Calculated properties

formula, symmetry, case, theory, remark, result, observed
nickel monosilicide, No. 59, "Mg(Ni), 1 out of 16", OFR2, doubtful: it includes the strain energy of another functional's geometry, substitutional energy 2.61 eV, -
strontium iron niobate, No. 14, -, DFT (r2SCAN), not the ground state; doubtful, directionally averaged hole effective mass (harmonic mean) 0.693 m₀, -
β-TaNO, -, "P(N), 6.25% P-doped", hybrid DFT (HSE06), -, length of lattice vector a 5.003 Å; cell length b 5.061 Å; lattice parameter c 5.215 Å; average of the 4 shortest interatomic distances from the doping site 2.365 Å; volume change per atom 2.290 %, -
HfSn₂S₆, -, "Bi(Sn) in a sheet, 1 out of 8", TM, doubtful, M_tot per cell 0.500 μ_B; highest spin moment of any atom 0.046 μ_B, -
SrLa₂Sn₂, No. 127, "(100) face, 13.5 Å thick", DFT (PBEsol), -, density of states within about 0.2 eV of the Fermi energy 0.878 states/eV per atom, -
V₂Ru₃Ge₂, No. 160, "(11-20) face, 8.3 Å thick", DFT (r2SCAN), -, density of states within about 0.2 eV of the Fermi energy 0.553 states/eV per atom, -
In2AuCoSb2, R-3m, "(11-20) surface, 6.7 Å film", r²SCAN+rVV10, -, density of states within about 0.2 eV of the Fermi energy 0.540 states/eV per atom, -
Mn₃Ge, No. 194, "(0001) face, 8.2 Å thick", DFT (PBEsol), -, surface formation energy 2.24 J/m2, -
BaSrBiAt, R3m, -, sX-LDA, -, calculated energy band gap 1.04 eV, -
LaSn₂Sb, No. 123, -, HISS, -, density of states within about 0.4 eV of the Fermi energy 0.474 states/eV per atom, -
Y₅SnS₄, No. 87, "(110) face, 12.5 Å thick", DFT (PBEsol), -, surface formation energy 0.99 J/m2, -
CaSn₄O₉, No. 5, -, hybrid DFT (HSE06), -, mean atomic volume 15.1 Å³ per atom, -
NbRh, Pmma, "Co substituting for Rh (site 2 of 2), 1 in 12", r²SCAN+rVV10, doubtful: it includes the strain energy of another functional's geometry, substitutional energy 1.18 eV, -
Rh₂Ga₂Ge, No. 164, "(10-10) face, 3.6 Å thick", DFT (r2SCAN), -, mean nearest-neighbour distance 2.457 Å; slab thickness between the outermost nuclei 2.465 Å; shortest interatomic distance 2.456 Å, -
Sn₆GeSi₅, No. 6, "V(Sn)⁰ (site 2 of 6), relative to the pure elements, supercell of 24 atoms", DFT (r2SCAN), -, energy of formation 1.56 eV, -
Ca₃Cu₂O₅, No. 71, "F(O) (site 3 of 3), 20% F-doped", DFT (PBEsol), -, density of states within about 0.4 eV of the Fermi energy 0.172 states/eV per atom, -
NiPdAuZn₃, No. 139, -, DFT (PBEsol), -, mean atomic volume 13.5 Å³ per atom, -
TaAlN₂, No. 156, "(11-20) face, 7.8 Å thick", PET-OMat-S (machine-learned potential), -, surface formation energy 1.44 J/m2, -
NbCrP, P31m, "As substituting for P (next to 6 Cr and 3 Nb), 1 in 9", v2-sregTM, -, density of states within about 0.4 eV of the Fermi energy 0.644 states/eV per atom; M_tot per cell 0.014 μ_B; highest spin moment of any atom 0.020 μ_B, -
Ir₂CuAl₄, No. 166, "(0001) face, 13.3 Å thick", DFT (PBEsol), "doubtful: the k-mesh, or the interpolation on it, may be too coarse", density of states within about 0.2 eV of the Fermi energy 0.250 states/eV per atom, -
BaMn₂Bi₂, No. 11, -, SevenNet-l3i5 (machine-learned potential), not the ground state; doubtful: it relaxed to a cell whose proportions differ from the given one's by over 8%, Hill shear modulus 9.82 GPa; Young's modulus (Voigt–Reuss–Hill average) 26.01 GPa; Poisson's ratio (Hill) 0.325; polycrystalline P-wave velocity 2.244 km s⁻¹; transverse acoustic velocity v_T in polycrystalline form 1.144 km s⁻¹; elastic-constant Debye temperature T_D 123.6 K, "BaMn2Bi2 (ThCr2Si2-type tetragonal, I4/mmm): Debye temperature 165 K (single crystal, calorimetric, relaxation calorimetry)"
SrGeP2O8, C2/c, -, hybrid DFT (HSE06), -, calculated largest eigenvalue gap in the neighborhood of the Fermi level 6.516 eV; calculated HOMO-LUMO energy gap ΔE_HL 6.516 eV, -
CuTa2O6, Imm2, "(100) surface, 8.5 Å film", HSEsol, -, highest spin moment of any atom 0.721 μ_B, -
ZrV₂Ru₃, No. 123, "(110) face, 8.4 Å thick", DFT-LDA, doubtful: it includes the strain energy of another functional's geometry, surface formation energy 3.01 J/m2, -
La₂YScO₆, No. 187, -, DFT (PBEsol), -, formation energy per atom -3.28 eV/atom, -
Sr₄RhAg₂, No. 12, "(110) face, 8.8 Å thick", r²SCAN+rVV10, -, electron work function 2.51 eV, -
ordered In₀.₄Al₀.₆P₀.₆Sb₀.₄, No. 160, "Ge(In) (next to 1 P and 3 Sb), 1 out of 8", DFT (r2SCAN), -, length of lattice vector a 4.167 Å; lattice parameter c 51.35 Å; average of the 4 shortest interatomic distances from the doping site 2.562 Å; volume change per atom -0.931 %, -
ordered Mg₀.₂₅Cd₀.₇₅S₀.₇₅Te₀.₂₅, No. 8, "Bi(Te) (next to 3 Cd and 1 Mg), 1 out of 4", TASK, doubtful, M_tot per cell 0.333 μ_B; highest spin moment of any atom 0.084 μ_B, -
MnIrCoAl, No. 216, "(110) face, 6.2 Å thick", DFT (PBEsol), -, mean nearest-neighbour distance 2.461 Å; slab thickness between the outermost nuclei 4.314 Å; shortest interatomic distance 2.371 Å, -
W₃RuIr₂, No. 123, "(101) face, 10.7 Å thick", DFT (PBEsol), -, density of states within about 0.2 eV of the Fermi energy 0.864 states/eV per atom, -
ordered TiNbGe₃.₅Si₀.₅, No. 5, "V(Nb)⁰ (next to 8 Ge and 2 Si), relative to the pure elements, supercell of 24 atoms", DFT (PBEsol), -, energy of formation 2.80 eV, -
Si3As4, P-43m, "P substituting for As, 1 in 16", PBE0@PBE, -, calculated largest eigenvalue gap in the neighborhood of the Fermi level 1.512 eV; calculated HOMO-LUMO energy gap ΔE_HL 1.512 eV, -